crystal	space group	system	theory	V/N [Å^3/atom]	lab value
1T-PtS2	P-3m1	-	rev-vdW-DF2	18.6	volume 18.26 Å³/atom (diffraction)
Al$_{2}$Co$_{3}$Mo$_{3}$	R32, rhombohedral	at 8 gigapascals	HSE06	12.6	-
In5GaS8	I-4	+2% uniaxial strain along [110]	PBEsol	23.0	-
Ag$_{2}$AlAu$_{2}$	C2/m, monoclinic	-	PBEsol	16.4	-
ordered Sc$_{0.5}$In$_{0.5}$N	Pmmn, orthorhombic	at 4 gigapascals	PET-OMAD-S (machine-learned potential)	11.6	-
CCsFO$_{3}$Pb	P$\bar{6}$m2, hexagonal	-	r²SCAN	18.1	volume 18.35 Å³/atom (293 K, diffraction)
IrCo4	I4/m	-	PET-OMat-S (machine-learned potential)	11.7	-
Al$_{6}$CoIr$_{2}$Ti$_{3}$	Cmmm, orthorhombic	-	HSE06	14.4	-